DFT results

A15 V3Pt (Pm-3n, #223), -1.5% [110] uniaxial strain by HISS → computed band gap 0.00 eV [observed: unstrained V3Pt (Pm-3n): band gap 0 eV (a metal, no gap)]
ZrPt2Zn (Fm-3m, #225) by hybrid DFT (HSE06) → computed band gap 0.00 eV
defect chalcopyrite CdIn2Te4 (I-4, #82), under 3 GPa by vdW-DF3-opt2 → computed band gap 0.72 eV [observed: CdIn2Te4 (I-4) at ambient pressure: band gap 1.27 eV (optical absorption)]
Y2NiZnSi2 (Pmm2, #25) by hybrid DFT (HSE06) → computed band gap 0.00 eV
B2 ScCo by HISS → computed band gap 0.00 eV [observed: band gap 0 eV (CsCl type, a metal, no gap)]
GeSn2C3 (P3m1, #156) by DFT (r2SCAN) → computed band gap 1.41 eV
CuAu-I GaAlAs2 by DFT (LDA) → computed band gap 0.87 eV
NiTe2 (Pa-3, #205) by DFT (r2SCAN) → computed band gap 0.00 eV [observed: NiTe2 (P-3m1): band gap 0 eV (a metal, no gap)]
CoNi2Si6 (P-3m1) by hybrid DFT (HSE06) → computed band gap 0.00 eV
YSc2In3Se6 (C2/m, #12) by MS2 → computed band gap 0.45 eV
Tl2PBi (I-42d, #122) by optB88-vdW → computed band gap 0.00 eV
MoW3O12 (Pm, #6), (001) in-plane biaxial strain of +1.6%, no out-of-plane cell relaxation by rev-vdW-DF2 → computed band gap 1.16 eV
Bi3SbS3Te3 (Pm) by rVV10 → computed band gap 0.35 eV
Cd2Zn3Te5 (I-4m2, #119), under +3.6% shear between [100] and [001] by hybrid DFT (HSE06) → computed band gap 1.72 eV [observed: Cd0.4Zn0.6Te (alloy, zinc blende, F-43m): optical gap 1.7 eV (film, direct; thermally evaporated, annealed at 400 C in Ar, UV-VIS-NIR spectroscopy)]
SrCa5O6 (C2/m, #12), -1% biaxial strain parallel to (001) by HISS → computed band gap 6.03 eV
BiGaO3 (Cm, #8) by r2SCANh+SOC → computed band gap 3.22 eV
CdZn4STe4 (I-4), on the lattice of MgZn4STe4 by hybrid DFT (HSE06) → computed band gap 2.12 eV
Ti2TaCN2 (Imm2, #44) by hybrid DFT (HSE06) → computed band gap 0.00 eV
YFe2Zn (R3m) by vdW-DF2 → computed band gap 0.00 eV
HgI2 (Cmc21, #36), under 1 GPa by DFT (LDA) → computed band gap 1.71 eV [observed: HgI2 (β, Cmc21) at ambient pressure: band gap 2.39 eV]
BaCaSeS (P1, #1) by N12-SX → computed band gap 2.92 eV
Zr2RhHg (P4/mmm) by DFT (r2SCAN) (remark: doubtful: it relaxed to a cell whose proportions differ from the given one's by over 8%) → computed band gap 0.00 eV
Ga3AlN3As (P3m1, #156) by BLYP → computed band gap 0.00 eV
Hf2WAl3 (R-3m) by mBEEF → computed band gap 0.00 eV
B3As2Sb (P3m1, #156), -2.25% biaxial strain parallel to (10-10) by WC → computed band gap 0.39 eV
GaAl2As3 (I-4m2, #119), +1% [001] uniaxial strain by DFT (r2SCAN) → computed band gap 1.74 eV
arsenopyrite-type RuAsS by rev-vdW-DF2 → computed band gap 0.94 eV [observed: optical gap 1.2 eV (arsenopyrite type, 298 K, approximate, diffuse reflectance)]
Mn5Pd (P4/mmm, #123) by DFT-PBEsol (remark: doubtful) → computed band gap 0.00 eV
LaPdCuZn (R3m, #160), -1.2% biaxial strain parallel to (11-20) by HISS → computed band gap 0.00 eV
Hf4ZrTiN4 (P2/m, #10) by hybrid DFT (HSE06) → computed band gap 0.00 eV
MoTiSiGe3 (C2) by BEEF-vdW → computed band gap 0.00 eV
SrAuAl3 (I4mm) by hybrid DFT (HSE06) → computed band gap 0.00 eV